First-principles data

Crystal & Space group & System & Method & Remark & Result & expt. \\
\hline
Al$_{3}$PdZr$_{2}$ & R-3m, no. 166 & uniaxial strain ε = +3% along [1-100] & PET-OMat-S (machine-learned potential) & without LO-TO splitting & highest optical phonon frequency at Γ 421 cm⁻¹ & - \\
Mo$_{2}$WTaS$_{8}$ & P3m1, no. 156 & (0001) in-plane biaxial strain of +0.5% & r²SCAN+D3(BJ) & - & average volume per atom 18.4 A^3/atom & - \\
Bi$_{2}$In$_{2}$PdAg & F222, no. 22 & - & PET-MAD-S 1.6 (machine-learned potential) & - & average volume per atom 23.8 A^3/atom & - \\
AlPtRuNb & I-4m2, no. 119 & - & SevenNet-l3i5 (machine-learned potential) & - & compression modulus 209 GPa & - \\
BiInSb$_{2}$Se$_{2}$Te$_{4}$ & Pm, no. 6 & - & rVV10 & - & G$_{VRH}$ 13.54 GPa; E$_{Hill}$ 36.12 GPa; Poisson's ratio (Voigt–Reuss–Hill average) 0.334 & - \\
GaYP$_{2}$ & P-4m2, no. 115 & - & PET-MAD-S 1.6 (machine-learned potential) & - & formation enthalpy -0.75 eV per atom & - \\
LiCu & Pm-3m, no. 221 & in the PdLi lattice & BEEF-vdW & - & theoretical bandgap 0.00 eV & - \\
CuAgAl2Se4 & I-4 & - & TASK & - & m$_{e}$* 0.20 m_e & - \\
Sn$_{8}$Au$_{2}$PdNi & I4/mmm, no. 139 & - & DFT-LDA & - & density of states within about 0.4 eV of the Fermi energy 0.470 states/eV per atom & - \\
HgCdS$_{2}$ & R3m, no. 160 & - & r²SCAN+SOC & - & average volume per atom 25.6 A^3/atom & - \\
AuCuPd$_{2}$Sc$_{2}$ & Amm2, no. 38 & - & r2SCAN meta-GGA & without LO-TO splitting & highest optical phonon frequency at Γ 249 cm⁻¹ & - \\
Nd3PbN & Pm-3m & - & r2SCAN meta-GGA & - & magnetic moment per atom 2.20 μ_B/atom & - \\
Sn$_{2}$Ag$_{4}$S$_{2}$Te$_{3}$Se & P1, no. 1 & - & HISS & - & average volume per atom 29.2 A^3/atom & - \\
KIrSe2 & P-3m1 & - & optB88-vdW & without LO-TO splitting & highest optical phonon frequency at Γ 208 cm⁻¹ & - \\
TlNbO4 & P2/c & - & evGW0@r²SCAN & - & theoretical smallest direct gap 3.837 eV & - \\
Au$_{2}$Mg$_{2}$Ca & I4/mmm, no. 139 & - & vdW-DF2 & - & theoretical bandgap 0.00 eV & - \\
RuPd2NiGe2 & P-4m2 & +0.5% uniaxial strain along [001] & PET-OMat-S (machine-learned potential) & without LO-TO splitting & highest optical phonon frequency at Γ 271 cm⁻¹ & - \\
HgZnCu$_{2}$Pt$_{8}$ & I4/mmm, no. 139 & - & r2SCAN meta-GGA & - & average volume per atom 14.9 A^3/atom & - \\
TaAl & P21/m & - & r2SCAN meta-GGA & - & average nearest-neighbor distance at the 12-coordinate Ta site 2.894 Å & - \\
AlInS$_{3}$ & R3m, no. 160 & - & PET-OMat-S+D3(BJ) (machine-learned potential) & - & G$_{VRH}$ 21.12 GPa; E$_{Hill}$ 54.65 GPa; C$_{11}$ 110.9 GPa; C$_{12}$ 38.86 GPa; C$_{13}$ 23.27 GPa; C$_{33}$ 47.04 GPa & - \\
InAg$_{2}$PdCo & P3m1, no. 156 & (0001) in-plane biaxial strain of +1.6% & DFT (PBEsol) & - & magnetic moment per atom 0.38 μ_B/atom & - \\
BaCaCu4Si4 & Cmmm & - & HSE06 hybrid DFT & - & density of states within about 0.2 eV of the Fermi energy 0.310 states/eV per atom; G$_{VRH}$ 50.18 GPa; E$_{Hill}$ 125.3 GPa; Poisson's ratio (Voigt–Reuss–Hill average) 0.249; polycrystalline longitudinal sound velocity 5.428 km/s; polycrystalline shear wave velocity 3.140 km/s & - \\
ZrSSe & P-3m1 & - & r2SCAN meta-GGA & doubtful: it includes the strain energy of another functional's geometry & formation enthalpy -1.70 eV per atom & - \\
Ge$_{3}$C & P-3m1, no. 164 & - & PET-OMat-S (machine-learned potential) & - & G$_{VRH}$ 44.35 GPa; E$_{Hill}$ 109.5 GPa; C$_{11}$ 114.5 GPa; C$_{12}$ 23.51 GPa; C$_{13}$ 46.25 GPa; C$_{33}$ 181.0 GPa & - \\
LuOBr & P4/nmm & - & DFT (PBEsol) & - & lowest zone-centre optic mode frequency (negative when imaginary) 60.77 cm⁻¹; lattice thermal conductivity (κ$_{xx}$ + κ$_{yy}$ + κ$_{zz}$)/3 at 300 K 4.265 W/m-K; phonon thermal conductivity κ$_{ph}$ in the plane normal to c at 300 K 6.212 W/m-K; c-axis lattice thermal conductivity at 300 K 0.373 W/m-K; lattice thermal conductivity (κ$_{xx}$ + κ$_{yy}$ + κ$_{zz}$)/3 at 300 K with one isotope per element 4.290 W/m-K & - \\
β-Ga$_{2}$Se$_{3}$ & - & (010) in-plane biaxial strain of +1.5% & PET-OMat-S (machine-learned potential) & - & average volume per atom 26.8 A^3/atom & unstrained Ga2Se3 (Cc): volume = 24.56 Å³/atom (diffraction) \\
Mo$_{2}$Ti$_{3}$Ge$_{3}$C$_{8}$ & P3m1, no. 156 & - & SCAN & - & theoretical bandgap 0.00 eV & - \\
1T-TiTe2 & P-3m1 & +0.5% uniaxial strain along [1-100] & rVV10 & - & theoretical bandgap 0.00 eV & unstrained TiTe2 (P-3m1): band gap = 0 eV (metallic, no gap) \\
Si$_{3}$GeO$_{8}$ & P1, no. 1 & - & HSE06+BSE & - & binding energy of the lowest zero-momentum exciton 1.607 eV; lowest bright exciton energy 5.782 eV; refractive index n at 589 nm with electron-hole interaction 1.577 & - \\
TaN & P-62m, no. 189 & (0001) in-plane biaxial strain of +0.8% & HISS+SOC & - & theoretical bandgap 0.00 eV & unstrained TaN (ε, hexagonal, P-62m): band gap = 0 eV (a metal, no gap) \\
TlNO$_{3}$ & R3m, no. 160 & in the KNO$_{3}$ lattice & HSE12s & - & theoretical smallest direct gap 4.707 eV & - \\
Mn$_{5}$Si & Cmmm, no. 65 & under an applied pressure of 4 GPa & PET-OMat-S (machine-learned potential) & without LO-TO splitting & highest optical phonon frequency at Γ 383 cm⁻¹ & - \\